We ran WC on tetragonal BaAg$_2$Se$_2$ (I4/mmm) and found that its elastic constant C33 is 93.89 GPa, its elastic constant C44 is 18.99 GPa, its Poisson's ratio (Hill average) is 0.323, its longitudinal speed of sound in a polycrystal is 3.578 km/s, its transverse speed of sound in a polycrystal is 1.828 km/s and its elastic Debye temperature is 210.3 K.

When trigonal MoReS$_4$ (P-3m1) is calculated with DFT (LDA), the volume is 16.5 Å³ per atom.

When trigonal Ga$_3$P$_2$Sb (P3m1) is calculated with SevenNet-0 (machine-learned potential), the volume is 23.3 Å³ per atom.

When tetragonal zirconium(IV) oxide (-1% [110] uniaxial strain) is calculated with rigid-ion Morse (force field) (remark: doubtful), the energy relative to the unstrained cell is 2.228 meV/atom and the uniaxial stress, positive in tension is -6.502 GPa.

We ran DFT-PBE on HfZrTi2O8 (Pm) (+2% biaxial strain in the (001) plane, other dimensions held) and found that its energy relative to the unstrained cell is 12.18 meV/atom and its mean in-plane stress, positive in tension is 8.100 GPa.

Measurements on unstrained CuAlCl4 (P-42c) find an optical gap of 4.3 eV (powder, diffuse reflectance edge). When CuAlCl4 (P2/m) (-2.4% uniaxial strain along [100]) is calculated with hybrid DFT (HSE06), the theoretical band gap is 3.58 eV.

We ran HSE06@PBE on orthorhombic Y$_3$NbO$_7$ (Cmmm) and found that its theoretical band gap is 4.73 eV.

We ran rVV10 on Ge2SbGaTe5 (P3m1) and found that its density of states within about 0.4 eV of the Fermi level is 0.389 states/eV per atom.

When monoclinic TiSiC$_2$ (Cm) (ε$_{biax}$ = +2.4% in the (001) plane) is calculated with DFT-PBE, the lattice constant a is 37.75 Å, the lattice constant b is 3.286 Å, the lattice constant c is 5.510 Å, the density is 3.404 g/cm³, the mean distance to the nearest neighbour is 1.948 Å and the shortest distance from C to its first shell of neighbours is 1.888 Å.

We ran DFT (LDA) on trigonal hafnium(IV) telluride (P-3m1) (-4.5% [1-100] uniaxial strain) (remark: without LO-TO splitting) and found that its highest zone-center phonon is 191 cm⁻¹.

We ran WC on Mg3ZnO4 (Cmmm) (-0.8% uniaxial strain along [010]) and found that its theoretical band gap is 3.12 eV.

When monoclinic InGaO$_3$ (Cm) (-0.8% [001] uniaxial strain) is calculated with DFT-PBEsol, the longest distance from O to its first shell of neighbours is 2.192 Å and the mean transverse strain is 0.406 %.

We ran DFT-PBE on Cu2SnO4 (Fd-3m) (remark: doubtful: it includes the strain energy of another functional's geometry) and found that its formation energy is -0.83 eV per atom.

When VGeSi (F222) (+0.8% biaxial strain in the (010) plane) is calculated with DFT-PBE, the longest distance from Ge to its first shell of neighbours is 2.775 Å and the strain normal to the (010) plane is -0.502 %.

We ran PBE+D3(BJ) on Al4GaInP6 (No. 21) (+1.5% uniaxial strain along [010]) (remark: doubtful) and found that its electron effective mass is 0.37 electron masses.

When trigonal Ge$_2$Y$_2$Te$_5$ (P-3m1) (ε$_{biax}$ = -0.75% in the (0001) plane) is calculated with rVV10, the volume is 31.9 Å³ per atom.

We ran LDA (VWN) on Sr2ZnMoO6 (Fm-3m) (-3% biaxial strain in the (110) plane) (remark: doubtful) and found that its electron effective mass is 1.45 electron masses.

Experiment gives TiO2 (anatase, I41/amd) a refractive index of 2.554 (at 589 nm). Experiment gives TiO2 (rutile, P42/mnm) an electronic permittivity of 7.37 (weighted mean over directions) and a size of the birefringence of 0.287 (mean value). When TiO2 (P6222) is calculated with DFT-PBE, the mean electronic relative permittivity is 3.657, the long-wavelength refractive index (mean over directions) is 1.912 and the birefringence (extraordinary less ordinary index) is 0.036.

We ran DFT-PBEsol on trigonal zinc silicon nitride (P3m1) and found that its hole mass (harmonic mean over directions) is 0.634 m_e.

We ran PET-OMat-S (machine-learned potential) on BeCd2ZnSe4 (Pmm2) and found that its formation energy is -0.64 eV per atom.

We ran DFT-PBE on tetragonal TaVC$_2$ (P4/mmm) (fixed TaNbC$_2$ cell) and found that its elastic constant C13 is 94.18 GPa, its elastic constant C33 is 418.2 GPa and its elastic constant C44 is 155.4 GPa.

When monoclinic Hf$_2$Ge$_3$O$_{10}$ (C2/m) is calculated with MACE-MPA-0 (machine-learned potential), the formation energy is -2.24 eV per atom.

When trigonal ordered InSe$_{0.75}$S$_{0.25}$ (P3m1) (ε$_{biax}$ = +2% in the (0001) plane) is calculated with GW (G0W0@PBE), the theoretical smallest direct gap is 0.455 eV.

When KLaIrO4 (I4mm) is calculated with rSCAN, the density of states within about 0.2 eV of the Fermi level is 0.543 states/eV per atom.